Calculated properties

Formula  Symmetry  System  Method  Remark  Result  observed
Pb3SrNb2O9  P-3m1, no. 164  -  DD-RSH-CAM  -  calculated Eg (direct) 4.848 eV  -
Co4Ga3Ge  P4/mmm, no. 123  uniaxial ε_[110] = +1%, ε⊥ = 0  r2SCAN meta-GGA  -  wavenumber of the lowest-lying optical phonon at the Brillouin zone centre (negative if imaginary) 62.38 cm^-1  -
BaMgO2  P3121  -  PBEsol+D3(BJ)  -  calculated Eg (direct) 3.458 eV  -
cinnabar-type CdTe  P3121  +1% uniaxial strain along [1-100]  DD-RSH-CAM  -  calculated bandgap 0.97 eV  unstrained CdTe (β, F-43m): band gap 1.44 eV (300 K)
Zr2ZnAl3  R-3m, no. 166  -  AM05  -  cell volume per atom 17.0 Å³ per atom  -
LaHfAs  P4/nmm, no. 129  -  HSEsol  -  calculated bandgap 0.00 eV  -
AgAl4  R-3m  -  DFT (PBEsol)  -  cell volume per atom 16.2 Å³ per atom  -
Ti6N  P-31m, no. 162  -  r2SCAN meta-GGA  -  wavenumber of the lowest-lying optical phonon at the Brillouin zone centre (negative if imaginary) 171.6 cm^-1  -
AgAu5Sn2  I4/mmm, no. 139  -  r2SCAN meta-GGA  -  calculated bandgap 0.00 eV  -
WAl2  Cmcm, no. 63  -  HSE06 hybrid DFT  without LO-TO splitting  ω_max(Γ) 434 cm^-1  -
VP  I41md  -  DFT-LDA  -  cell volume per atom 12.6 Å³ per atom  VP (P63/mmc): volume 13.62 Å³/atom (diffraction)
Ga4NP2Sb  R3m  -  HSE06 hybrid DFT  -  formation energy from the elements -0.14 eV atom⁻¹  -
PtZnAgSb  F-43m, no. 216  -  SevenNet-0 (machine-learned potential)  -  cell volume per atom 18.6 Å³ per atom  -
LiTaN2  I-42d, no. 122  fixed LiVN2 cell  HSE06 hybrid DFT  without LO-TO splitting  ω_max(Γ) 971 cm^-1  -
Fr2CuAgS3O  Cm, no. 8  -  r2SCAN meta-GGA  doubtful  harmonic average of the effective mass of holes over crystal directions 2.320 mₑ  -
PtNi  R-3m, no. 166  fixed CuNi cell  r2SCAN+rVV10  -  density of states within about 0.2 eV of the Fermi energy 0.677 states/eV per atom; mean magnitude of the group velocity on the Fermi surface 5.757 10⁵ m/s; spin polarisation of the electronic states near the Fermi level -56.32 %; maximum site-projected spin moment 0.783 Bohr magnetons  unstrained Ni0.5Pt0.5 (alloy, Fm-3m): ordered moment 0.28 μB (for Ni, magnetic diffuse neutron scattering)
Ba2Sr2Cu  P4/mmm, no. 123  -  DFT-LDA  -  density of states within about 0.2 eV of the Fermi energy 1.055 states/eV per atom  -
Ba2BeAs2  Cmc21, no. 36  -  r2SCAN meta-GGA  -  density of states within about 0.4 eV of the Fermi energy 0.107 states/eV per atom; highest Gamma-point phonon wavenumber of the calculated cell 506.3 cm^-1  -
Ta5VPd4  Cmmm, no. 65  -  PET-MAD-S 1.6 (machine-learned potential)  -  formation energy from the elements -0.26 eV atom⁻¹  -
CeFeGe3  I4mm, no. 107  pressurized to 5 GPa  SCAN+rVV10  doubtful: the average over energy may be far from the value at the Fermi level itself, and can even change the other way  density of states within about 0.2 eV of the Fermi energy 0.682 states/eV per atom  -
BeHg4Se5  I-4, no. 82  +1% (001) biaxial strain  r2SCAN meta-GGA  -  a-axis length 9.489 Å; lattice parameter c 5.906 Å; density 7.533 g/cm3; average nearest-neighbour interatomic distance 2.463 Å; shortest Hg–neighbor distance in the first coordination shell 2.666 Å; longest Hg–neighbour distance in the first coordination sphere 2.716 Å  -
HfPdSi  C2/m, no. 12  -  r2SCAN meta-GGA  -  cell volume per atom 16.1 Å³ per atom  HfPdSi (Pnma): volume 16.05 Å³/atom (diffraction)
Zn3S2Se  R3m, no. 160  -  r2SCAN meta-GGA  -  ε(0) 8.8  -
Y3Co2Ga  P4/mmm, no. 123  -  r2SCAN meta-GGA  -  wavenumber of the lowest-lying optical phonon at the Brillouin zone centre (negative if imaginary) 73.84 cm^-1  -